Computed values

## trigonal MnSe (space group P-3m1), neutral Se vacancy (V_Se), 36-atom simulation cell
PBEsol results
mean outward shift of the defect site's first shell of neighbours: -0.362 Å
largest shift of a host atom: 1.314 Å

## spinel CdIn2O4, neutral Cd vacancy (V_Cd), 28-atom simulation cell
r2SCAN results
net spin moment of the cell: 2 μB
largest spin moment on one atom: 0.427 μB

## cubic Rb4MoS4 (space group P-43m)
PET-OMat-S (machine-learned potential) results
formation energy: -0.88 eV per atom

## Sb2Te3, neutral Te vacancy (V_Te) (6-fold site) in a sheet, -2% in-plane biaxial strain, 45-atom supercell, Sb-rich conditions
r2SCAN results
remark: doubtful: it includes the strain energy of another functional's geometry
formation energy: 1.56 eV

## trigonal CdZnTe2 (space group P3m1), (11-20) face, thickness t = 4.4 Å
HSE06 results
calculated band gap: 3.29 eV

## K2NiF4 (space group I4/mmm), Mg substituting for Ni, 1 in 4
AM05 results
net spin moment of the cell: 2 μB
largest spin moment on one atom: 1.581 μB

## monoclinic TiMoAl6 (space group C2/m)
TPSS results
density of states within about 0.4 eV of the Fermi level: 0.298 states/eV per atom

## orthorhombic MnP (space group Pnma), (001) face, thickness t = 8.7 Å
PBEsol results
calculated band gap: 0.00 eV
expt.: bulk MnP (Pnma): band gap = 0 eV (a metal, no gap)

## monoclinic PdTa2S5Se (space group Cm)
PBE+D3(BJ) results
mean spacing of the layers: 5.765 Å

## monoclinic ScTaO4 (space group C2/c), (010) face, thickness t = 16.2 Å
HSE03 results
calculated band gap: 4.89 eV

## monoclinic W2Mo (space group C2/m), (100) face, thickness t = 9.5 Å
r²SCAN+rVV10 results
work function: 4.12 eV

## cubic Li4ZnCd3As4 (space group P-43m)
PBE+D3(BJ)+U results
bulk modulus: 56 GPa

## trigonal CaGe2 (space group P-3m1), Na substitutional on Ca (Na_Ca), substituted fraction x = 1/9
PBEsol results
remark: doubtful: it includes the strain energy of another functional's geometry
substitution energy: 1.12 eV

## rhombohedral ScGaIn2O6 (space group R3)
RPBE results
electron effective mass: 0.30 electron masses

## Mg3ZnSe4 (space group P-43m)
PBE results
formation energy: -1.11 eV per atom

## Mo3S4Se2, Te substitutional on S (Te_S) (site 4 of 4) in a sheet, substituted fraction x = 1/12
LDA results
remark: doubtful
ionization energy: 5.94 eV